Simulation summary

crystal  space group  system  method  remark  result  measured
Cr2Ga2SeS5  Cm  AFM stacking of FM (001) layers  rev-vdW-DF2  -  largest spin moment on one atom 2.835 μB; energy relative to the ferromagnetic start 9.29 meV per Cr atom  -
KCeRu2O6  P4/mmm  -  LAK  doubtful  largest spin moment on one atom 1.192 μB  -
CuOF  C2/m  keeping the AgOF lattice  BEEF-vdW  -  largest spin moment on one atom 0.507 μB  -
BaRhSO6  P312  +2.25% shear deformation between [0001] and [11-20]  r²SCAN  -  largest spin moment on one atom 0.560 μB; energy relative to the unstrained cell -2.186 meV/atom; shear stress 0.601 GPa  -
CoC4N2H4Br2  Cmmm  -  HSE06  -  largest spin moment on one atom 2.667 μB  -
WCr2PtC  P4/mmm  -  HSE03  -  largest spin moment on one atom 2.621 μB  -
KLiMnCl6  P312  -  LDA  -  largest spin moment on one atom 2.757 μB  -
MnGeO3  Cmcm  -  vdW-DF-cx  not the ground state  largest spin moment on one atom 4.512 μB  MnGeO3 (orthorhombic, Pbca): ordered moment 4.27 μB (for Mn, 1.1 K, Mn II site)
Cr4AgHgSe8  F-43m  collinear uudd ordering  LDA  -  largest spin moment on one atom 2.658 μB; energy relative to the parallel start 82.15 meV per Cr atom  -
TaRuMn2O8  Imm2  -  PBE+U  -  largest spin moment on one atom 3.850 μB  -
Cr2O3  Immm  spins up-up-down  PBEsol+U  -  largest spin moment on one atom 2.461 μB; energy relative to the parallel start -13.72 meV per Cr atom  Cr2O3 (corundum, R-3c): ordered moment 2.76 μB (for Cr, extrapolated to 0 K)
MgV2O4  I4_1/amd  at 5 GPa  N12  -  largest spin moment on one atom 1.505 μB  MgV2O4 (I41/amd) at ambient pressure: ordered moment 0.7 μB (for V, neutron diffraction)
Mg4VO5  I4/m  up-up-down spin configuration  AM05  -  largest spin moment on one atom 2.086 μB; energy relative to the parallel start -68.78 meV per V atom  -
MnC18N5H16O4  P-1  ε_[001] = +4.5%, uniaxial  rVV10  -  largest spin moment on one atom 3.204 μB; energy relative to the unstrained cell 1.661 meV/atom; uniaxial stress, positive in tension 0.996 GPa  -
Ca2VO4  I-42d  AFM stacking of FM (001) layers  GGA-PBEsol  -  largest spin moment on one atom 0.824 μB; median energy of the optical transitions 6.375 eV; energy relative to the ferromagnetic start 1.77 meV per V atom  -
C14H16Cu2N8S4  P-1  -  HSE06+D3(BJ)  -  largest spin moment on one atom 0.591 μB  -
Ba2CrNbO6  Fm-3m  ε_[111] = +1.6%, uniaxial  DD-r²SCANH  not the ground state  largest spin moment on one atom 2.821 μB  -
Cs2NaMnH6  P-3m1  -  AM05  -  largest spin moment on one atom 1.590 μB  -
CdMoF6  R-3  -1.6% biaxial strain parallel to (0001)  r²SCAN  -  largest spin moment on one atom 1.281 μB  -
Ni2ZrSnO6  R3  FM state  r²SCAN  -  largest spin moment on one atom 1.663 μB  -
LaCrCl2F4  I4/mmm  AFM stacking of FM (110) layers  r²SCAN+rVV10  -  largest spin moment on one atom 2.531 μB; energy relative to the ferromagnetic start -1.21 meV per Cr atom  -
Rb3ErV2O8  P-3m1  +2.4% (11-20) biaxial strain, out-of-plane dimension fixed  HSE06  not the ground state  largest spin moment on one atom 2.958 μB  -
Rb2LiNiF6  Fm-3m  AFM stacking of FM (001) layers  r²SCAN-L  doubtful: the cells may differ in a second way, such as a distortion that only some of them made, so their differences needn't come from the stated change  largest spin moment on one atom 0.814 μB  -
RhCuF6  Cm  -  r²SCAN  -  largest spin moment on one atom 1.106 μB  -
Rb3MnO4  I-42m  -  PBEsol+U  -  largest spin moment on one atom 1.892 μB  -
VSn2PtSe8  P-3m1  -  HSE06  -  largest spin moment on one atom 1.436 μB  -
CsInVCl6  P312  collinear uudd ordering  LDA  -  largest spin moment on one atom 2.564 μB; energy relative to the parallel start 0.004 meV per V atom  -
PbReF6  R-3  -  LDA  -  largest spin moment on one atom 2.426 μB  -
Ba3FeTa2O9  P-3m1  +1.5% biaxial strain parallel to (0001)  r²SCAN  doubtful: the cells may be in different spin or electronic states, so their differences needn't come from the stated change  largest spin moment on one atom 3.630 μB; energy relative to the unstrained cell -2.224 meV/atom; mean in-plane stress, positive in tension 2.967 GPa  -
CoNi5Cu4  P4/mmm  ε_[100] = -2.4%, uniaxial  r²SCAN  -  largest spin moment on one atom 1.933 μB  -
VSeS  Pm  FM state  HSE06+D3(BJ)  -  largest spin moment on one atom 1.420 μB  -
MoSbF6  R-3  keeping the MoBiF6 lattice  r²SCAN  -  largest spin moment on one atom 2.595 μB; median energy of the optical transitions 8.305 eV  -